orthorhombic SnGeSSe in Pmc21; DFT (PBE) (remark: doubtful); conduction-band effective mass 0.32 m_0
trigonal NbWSe2Te2 in P3m1; r2SCAN+rVV10; D(E) averaged from about 0.2 eV below to about 0.2 eV above EF 0.516 states/eV per atom
MgCd2S2Se in P3m1; DFT (PBE); crystallographic density Dx 4.135 g/cm3; average nearest-neighbor distance 2.550 Å; lattice parameter along the a axis 4.205 Å; unit-cell parameter c 20.57 Å; average distance from the Cd site to its 4 nearest neighbors 2.590 Å
monoclinic Pb2SiSe4 in P21/c, (001) in-plane biaxial strain of -0.75%; GFN1-xTB (tight binding); E_strained − E_unstrained 0.344 meV per atom; average in-plane stress (tensile positive) -0.283 GPa
orthorhombic Rh2CoPtAl4 in Cmmm; DFT (r2SCAN); D(E) averaged from about 0.2 eV below to about 0.2 eV above EF 0.267 states/eV per atom; DOS spin polarization near EF 40.77 %; max. atomic spin moment ms 1.211 μ_B
Sr2TiPbO6 in P4/mmm; SevenNet-0 (machine-learned potential) (remark: without LO-TO splitting); highest Γ-point phonon frequency 723 cm⁻¹
monoclinic InAl5 in P2/m, +2.4% [001] uniaxial strain; DFT (PBE); calculated bandgap energy 0.0 eV
orthorhombic ScB5As6 in Amm2; GFN1-xTB (tight binding); volume per atom 13 Å^3/atom
Ga5AlN6 in R3; r2SCAN+rVV10; calculated bandgap energy 2.7 eV
cubic perovskite barium stannate; DFT (PBEsol) (remark: doubtful); calculated bandgap energy 0.8 eV; vs observed: band gap = 2.99 eV (cubic perovskite, single crystal, 298 K, indirect, melt-grown, undoped, optical absorption)
merenskyite (palladium ditelluride), applied [1-100]–[0001] shear of +3.38%; DFT (PBEsol); calculated bandgap energy 0.0 eV; vs observed: unstrained PdTe2 (P-3m1): band gap = 0 eV (a metal, no gap)
ZnS in P63/mmc; DFT (PBEsol) (remark: doubtful: it includes the strain energy of another functional's geometry); ΔHf -0.5 eV/atom; vs observed: ZnS (zincblende, F-43m): formation enthalpy = -206 kJ/mol (298.15 K)
monoclinic Rb3Bi2 in C2/c; vdW-DF-cx (remark: doubtful: it includes the strain energy of another functional's geometry); ΔHf -0.4 eV/atom
trigonal Mo4S3Se5 in P3m1; PBE+D3(BJ); volume per atom 19 Å^3/atom
monoclinic Ga6PAs5 in Cm, (001) in-plane biaxial strain of -0.75%; GFN1-xTB (tight binding); volume per atom 24 Å^3/atom
zinc-blende cadmium telluride in F-43m; hybrid DFT (HSE06); calculated bandgap energy 1.4 eV; vs observed: band gap = 1.45 eV (bulk)
tetragonal WReO6 in P4/mmm; SevenNet-l3i5 (machine-learned potential); volume per atom 14 Å^3/atom
trigonal MnNiSe2 in P-3m1, lattice parameters set to FeNiSe2 values; DFT (r2SCAN) (remark: doubtful); net magnetization 0.7 μB/atom
tetragonal Pt5InAs in P4/mmm; DFT (PBE); lattice parameter along the a axis 4.059 Å; unit-cell parameter c 7.152 Å; crystallographic density Dx 16.42 g/cm3; average nearest-neighbor distance 2.639 Å; vs observed: a = 3.998, c = 7.06 Å (powder XRD)
cubic Si5Ge3 in P-43m, -2.25% [110] uniaxial strain; DFT (PBEsol); crystallographic density Dx 3.572 g/cm3; average nearest-neighbor distance 2.365 Å; shortest Ge–neighbor distance in the first coordination shell 2.384 Å; longest Ge bond length in the first coordination shell 2.400 Å; mean transverse strain ε_trans 0.474 %
MgZnO2 in R3m, -1.5% biaxial strain in the (0001) plane; rigid-ion Morse (force field); E_strained − E_unstrained 3.999 meV per atom; average in-plane stress (tensile positive) -3.649 GPa
TiSiO4 in F222; hybrid DFT (HSE06); calculated direct band gap 5.340 eV
bismuth sulfobromide (BiSBr), isolated sheet; DFT (PBEsol); conduction-band effective mass 0.14 m_0
trigonal VMoCl6 in P-31m; RPBE; net magnetization 0.5 μB/atom
PbS in P63/mmc; PBE0; calculated bandgap energy 2.7 eV; vs observed: PbS (phase not stated): band gap = 0.41 eV (direct, bulk)
cubic cesium lead bromide in Pm-3m, applied [001]–[110] shear of +0.75%; PBE+SOC; calculated bandgap energy 0.6 eV
Mg4Zn3O7 in R-3m, +2.25% uniaxial strain along [0001]; DFT-LDA; conduction-band effective mass 0.28 m_0
monoclinic Co2Pt2PdNi in C2/m, 1.5 GPa; DFT-LDA; net magnetization 0.9 μB/atom
tetragonal SrCaGa2H2F8 in I4/mmm; PBE0@PBE; calculated bandgap energy 7.2 eV
rhombohedral LiBiO2 in R-3m; DFT (PBE); conduction-band effective mass 0.38 m_0
rhombohedral Al5As4Sb in R3m; GFN1-xTB (tight binding); volume per atom 22 Å^3/atom
thortveitite-type indium germanate in C2/m; HSE06@PBE; calculated direct band gap 3.768 eV; vs observed: band gap = 4.43 eV